Computed values

MoSe$_{2}$, 2D slab, -0.5% biaxial strain in its plane / CHGNet 0.3.0 (machine-learned potential) (remark: without LO-TO splitting) / highest optical phonon frequency at Γ 297 cm⁻¹
orthorhombic ordered Ge$_{0.25}$Si$_{0.75}$O$_{2}$ (Cmmm, no. 65), +3% biaxial strain in the (010) plane / PET-MAD-S 1.6 (machine-learned potential) (remark: without LO-TO splitting) / highest optical phonon frequency at Γ 880 cm⁻¹
rhombohedral LiAgCl$_{2}$ (R$\bar{3}$m, no. 166), +1.6% uniaxial strain along [1-100] / GGA-PBEsol (remark: without LO-TO splitting) / highest optical phonon frequency at Γ 272 cm⁻¹
Mg2ZnO3 (P-3m1) / r2SCAN meta-GGA (remark: without LO-TO splitting) / highest optical phonon frequency at Γ 635 cm⁻¹
rock-salt TiN (Fm-3m), +3.6% biaxial strain in the (001) plane, other dimensions held / GFN1-xTB (tight binding) (remark: without LO-TO splitting) / highest optical phonon frequency at Γ 272 cm⁻¹
tetragonal ordered InP$_{0.5}$Sb$_{0.5}$ (P$\bar{4}$m2, no. 115) / DFT-LDA (remark: without LO-TO splitting) / highest optical phonon frequency at Γ 286 cm⁻¹
delafossite CuInO$_{2}$, +2.25% biaxial strain in the (11-20) plane, other dimensions held / GGA-PBE (remark: without LO-TO splitting) / highest optical phonon frequency at Γ 565 cm⁻¹ [measured: unstrained CuInO2 (3-layer polytype, R-3m): highest zone-centre phonon 678 cm⁻¹ (powder, Raman)]
orthorhombic In$_{2}$GaP$_{2}$As (Imm2, no. 44) / PET-OMAD-S (machine-learned potential) (remark: without LO-TO splitting) / highest optical phonon frequency at Γ 328 cm⁻¹
NaBaCePO6 (F-43m) / MACE-MPA-0 (machine-learned potential) (remark: without LO-TO splitting) / highest optical phonon frequency at Γ 672 cm⁻¹
TiO$_{2}$-II / GGA-PBE (remark: without LO-TO splitting) / highest optical phonon frequency at Γ 785 cm⁻¹ [measured: TiO2 (rutile, P42/mnm): highest zone-centre phonon 826 cm⁻¹ (single crystal, B2g mode)]
monoclinic ZnN$_{2}$H$_{4}$Te (P2$_{1}$, no. 4) / PET-OMAD-S (machine-learned potential) (remark: without LO-TO splitting) / highest optical phonon frequency at Γ 3311 cm⁻¹
tetragonal NaBiHf$_{2}$O$_{6}$ (P4/mmm, no. 123) / SevenNet-0+D3(BJ) (machine-learned potential) (remark: without LO-TO splitting) / highest optical phonon frequency at Γ 767 cm⁻¹